First-principles data

| formula | symmetry | case | method | volume [Å³/atom] | measured |
|---|---|---|---|---|---|
| NbIr | P4/mmm | -2.4% biaxial strain in the (100) plane | r2SCAN | 15.4 | unstrained NbIr (P4/mmm): volume 15.65 Å³/atom (diffraction) |
| Sc$_{2}$Pd$_{2}$Pb | P4/mbm | under biaxial strain of +1.5% in the (110) plane | r2SCAN | 19.8 | - |
| YbScRh$_{2}$Te$_{2}$ | P-4m2 | under biaxial strain of +1% in the (001) plane | PBEsol | 21.2 | - |
| MnPtZn$_{2}$ | I4/mmm | 3 GPa | SevenNet-l3i5 (machine-learned potential) | 13.9 | - |
| Cu$_{4}$As$_{6}$N$_{12}$O | I-43m | 9 GPa | r2SCAN | 12.1 | - |
| Al$_{5}$BNP$_{3}$As$_{2}$ | Pm | - | r2SCAN | 17.7 | - |
| cuprite copper(I) oxide | - | - | r2SCAN | 12.8 | volume 12.97 Å³/atom (diffraction) |
| AgCd$_{2}$AlTe$_{4}$ | I-42m | - | MACE-MPA-0+D3(BJ) (machine-learned potential) | 32.6 | - |
| Ag$_{3}$P$_{11}$ | Cm | under biaxial strain of +1% in the (100) plane | r2SCAN | 20.7 | unstrained Ag3P11 (Cm): volume 20.31 Å³/atom (diffraction) |
| anticotunnite magnesium germanide | - | under biaxial strain of -0.8% in the (001) plane | LDA | 19.3 | - |
| Hf$_{4}$BP$_{3}$ | Pm-3m | 1.5 GPa | PET-OMAD-S (machine-learned potential) | 16.3 | - |
| silver hydrogen fluoride | P6$_{3}$/mmc | under biaxial strain of +0.8% in the (0001) plane | HSE06 | 14.8 | - |
| LaCoIr$_{4}$ | Cmmm | 10 GPa | PET-OMat-S (machine-learned potential) | 16.4 | - |
| Mg$_{2}$Sn$_{4}$CN | P-3m1 | - | PBEsol | 19.0 | - |
| VMoB$_{2}$ | Cc | - | PBEsol | 9.6 | - |
| Pb$_{5}$Se$_{6}$ | R-3m | - | vdW-DF2 | 32.7 | - |
| Mo$_{2}$MnNi$_{2}$Al$_{10}$ | Cm | - | PBE | 14.9 | - |
| SnGe3S2TeSe | Cm | at 1 GPa | MACE-MPA-0 (machine-learned potential) | 24.0 | - |
| SnPb$_{4}$S$_{2}$Te$_{3}$ | I4mm | under biaxial strain of -1.6% in the (001) plane | PBEsol | 29.1 | - |
| Ru$_{3}$Sn$_{4}$ | R-3m | - | r2SCAN | 18.4 | - |
| Ag4Cd5Al | P4/mmm | - | PBEsol | 18.4 | - |
| Co$_{3}$GaAl$_{2}$In | C2/m | - | PBEsol | 13.8 | - |
| IrAsO$_{2}$F$_{6}$ | Cmmm | - | r2SCAN+D3(BJ) | 13.0 | - |
| Zr$_{3}$NiO | Cmcm | under biaxial strain of -2% in the (001) plane | PET-MAD-S 1.6 (machine-learned potential) | 15.8 | - |
| Bi2Ga2Te3S3 | Pm | - | rVV10 | 27.9 | - |
| VTaCS$_{2}$ | P3m1 | - | r2SCAN+D3(BJ) | 14.7 | - |
| MgZr$_{2}$Pt$_{4}$Zn | R-3m | R-3m-type order, 100% pairs of dissimilar atoms | r2SCAN | 16.9 | - |
| C$_{3}$H$_{5}$N$_{3}$O$_{8}$ | Cmc2$_{1}$ | 8 GPa | MACE-MPA-0+D3(BJ) (machine-learned potential) | 8.5 | C3H5N3O8 (Cmc21) at ambient pressure: volume 10.48 Å³/atom (293 K, diffraction) |
| Wadsley–Roth Nb$_{12}$WO$_{33}$ | - | - | PBEsol | 13.8 | - |
| Sc$_{4}$P$_{3}$S | Cmmm | under biaxial strain of +1.6% in the (100) plane | vdW-DF-C09 | 18.4 | - |
| Rb2Au6SnPb | R3m | - | PBEsol | 28.3 | - |
| Mg$_{2}$ZrCu | Cmcm | - | r2SCAN | 19.1 | - |